r²SCAN predicts that Cu2 Ge1 O4 (C2/c) (ε_[100] = +1.2%, uniaxial) has a magnetic moment per atom of 0.00 μ_B/atom.
r²SCAN gives paramontroseite VO₂ (Pnma) (+1.2% biaxial strain parallel to (010)) a magnetic moment per atom of 0.33 μ_B/atom.
r²SCAN predicts that Al1 Ga1 Ge1 La1 Mn2 (P4mm) (remark: doubtful: it relaxed to a cell whose proportions differ from the given one's by over 8%) has a magnetic moment per atom of 1.02 μ_B/atom.
r²SCAN predicts that Au1 Fe4 Nb1 (F4̄3m) (using the ZrFe₄Au cell parameters) has a magnetic moment per atom of 1.50 μ_B/atom.
LAK predicts that CdMn2ZrO6 (R3) has a magnetic moment per atom of 0.80 μ_B/atom.
Experiment gives VAu4 (I4/m) a saturation moment per atom of 0.2 μB (0 K, approximate value, ordered alloy). optB88-vdW predicts that VAu4 (C2/m) has a magnetic moment per atom of 0.00 μ_B/atom.
mBEEF gives Fe1 In1 Rh2 (R3̄m) (remark: not the ground state) a magnetic moment per atom of 0.00 μ_B/atom.
HSEsol predicts that Hf2Mn3Fe (R-3m) (+2% uniaxial strain along [0001]) has a magnetic moment per atom of 1.81 μ_B/atom.
r²SCAN+rVV10 gives γ′-TiCo₃ (-3.6% biaxial strain parallel to (111)) (remark: doubtful) a magnetic moment per atom of 0.68 μ_B/atom.
HSE predicts that F6 Mn1 Pt1 (R3̄) (ε_[112̄0] = +1%, uniaxial) has a magnetic moment per atom of 0.00 μ_B/atom.
r²SCAN+rVV10 gives FePt2Cd (P4/mmm) a magnetic moment per atom of 0.98 μ_B/atom.
In the lab, FeGe (P213) shows a net moment of 0.5 μB/atom (on a bulk sample). LAK predicts that B35 FeGe (-1.5% biaxial strain parallel to (101̄0)) has a magnetic moment per atom of 1.16 μ_B/atom.
r²SCAN predicts that Ag5 Co1 (P4/mmm) has a magnetic moment per atom of 0.00 μ_B/atom.
r²SCAN gives La3MoO6 (R-3) (remark: not the ground state) a magnetic moment per atom of 0.30 μ_B/atom.
TPSSh gives Br6 H1 Os1 (C2/m) (P = 2 GPa) a magnetic moment per atom of 0.00 μ_B/atom.
TPSS predicts that Br5 Fr2 Mo1 O1 (I4mm) (using the Fr₂MoOCl₅ cell parameters) has a magnetic moment per atom of 0.11 μ_B/atom.
v2-sregTM gives F6 Nb1 V1 (I4/mmm) a magnetic moment per atom of 0.00 μ_B/atom.
GGA-PBEsol gives Ni2 Sn1 V1 (Fm3̄m) (using the NbNi₂Sn cell parameters) a magnetic moment per atom of 0.23 μ_B/atom.
DFT-LDA gives TiCoIrAl (Pmmm) a magnetic moment per atom of 0.12 μ_B/atom.
GGA-PBEsol predicts that F6 In2 Mn1 Zn1 (Fm3̄m) (+1% biaxial strain parallel to (110)) has a magnetic moment per atom of 0.50 μ_B/atom.
Experiment gives NiPtF6 (R-3) a saturation moment per atom of 0.136 μB (LiSbF6 type, 4.2 K, magnetization vs 1/H). r²SCAN gives NiPtF6 (R-3) a magnetic moment per atom of 0.25 μ_B/atom.
GGA-PBEsol predicts that Ba2 Co3 Cu2 Ir1 (Pm) has a magnetic moment per atom of 0.40 μ_B/atom.
DFT-LDA gives Fe2 Pd3 Zn1 (P4/mmm) a magnetic moment per atom of 1.09 μ_B/atom.
vdW-DF2 predicts that Ca1 Cr1 Mn1 P2 (I4̄m2) (+1.5% biaxial strain parallel to (100)) has a magnetic moment per atom of 0.62 μ_B/atom.